compound; space group; system; theory; remark; result; measured
A15 trivanadium silicide; Pm-3n, cubic; Ru substituting for vanadium, sublattice concentration 1/24; HISS; -; average DOS within approximately ±0.4 eV of the Fermi level 0.710 states/eV per atom; -
CaFeO3; Pnma; -; mBEEF; -; "average DOS within approximately ±0.4 eV of the Fermi level 0.189 states/eV per atom; spin polarization near EF -1.99 %; maximum local spin moment 3.303 Bohr magnetons"; ordered moment = 3.5 μB (for Fe, the larger of two Fe moments, in a spiral model, at 15 K, by neutron diffraction, on a powder)
beta1-AlCu3; -; -; SG4; -; average DOS within approximately ±0.4 eV of the Fermi level 0.274 states/eV per atom; -
manganese diantimonide; Pa-3, cubic; -; vdW-DF-cx; -; "average DOS within approximately ±0.4 eV of the Fermi level 0.572 states/eV per atom; spin polarization near EF -40.18 %; maximum local spin moment 3.092 Bohr magnetons"; MnSb2 (Pnnm): ordered moment = 2.7 μB (for Mn, 4 K, powder neutron diffraction)
orthorhombic NiTiSi; -; neutral Ti vacancy, 24 atoms per supercell; DFT-r2SCAN; -; average DOS within approximately ±0.4 eV of the Fermi level 0.632 states/eV per atom; -
4H(b)-tantalum diselenide; -; -; DFT-PBEsol; -; average DOS within approximately ±0.4 eV of the Fermi level 0.548 states/eV per atom; -
Mn6CN2; P-31m, trigonal; -; DFT-PBEsol; -; "average DOS within approximately ±0.4 eV of the Fermi level 0.900 states/eV per atom; spin polarization near EF 15.46 %; maximum local spin moment 1.689 Bohr magnetons"; -
GaIn2P2As; P-3m1, trigonal; Se substituting for As, sublattice concentration 1/4; DFT-r2SCAN; -; average DOS within approximately ±0.4 eV of the Fermi level 0.394 states/eV per atom; -
Ti3Sn; Pm-3n; -; r²SCAN+SOC; -; average DOS within approximately ±0.4 eV of the Fermi level 1.435 states/eV per atom; -
ZrScS; P4/nmm, tetragonal; neutral Sc antisite on the S site, 24 atoms per supercell; TM; -; average DOS within approximately ±0.4 eV of the Fermi level 0.830 states/eV per atom; -
Mo3K2As3; P-6m2, hexagonal; -; HSE12s; -; average DOS within approximately ±0.4 eV of the Fermi level 0.331 states/eV per atom; -
normal spinel nickel aluminate; -; As substituting for Al, As doping level: 25%; DFT-r2SCAN; -; "average DOS within approximately ±0.4 eV of the Fermi level 0.150 states/eV per atom; spin polarization near EF -93.49 %; M_tot per cell 4 Bohr magnetons; maximum local spin moment 1.646 Bohr magnetons"; -
InPd; Pm-3m, cubic; Mg substituting for In, sublattice concentration 1/16; DFT-PBEsol; -; average DOS within approximately ±0.4 eV of the Fermi level 0.339 states/eV per atom; -
InAuY; P31m, trigonal; -; r²SCAN+SOC; -; average DOS within approximately ±0.4 eV of the Fermi level 0.386 states/eV per atom; -
ZrTiSe4; P2/m; Rh substituting for Ti, 12.5% Rh; r²SCAN-L; -; average DOS within approximately ±0.4 eV of the Fermi level 0.198 states/eV per atom; -
BiSn2Pd9; P4/mmm, tetragonal; Al substituting for Sn, sublattice concentration 1/4; DFT-r2SCAN; doubtful: the average over energy may be far from the value at the Fermi level itself, and can even change the other way; average DOS within approximately ±0.4 eV of the Fermi level 0.275 states/eV per atom; -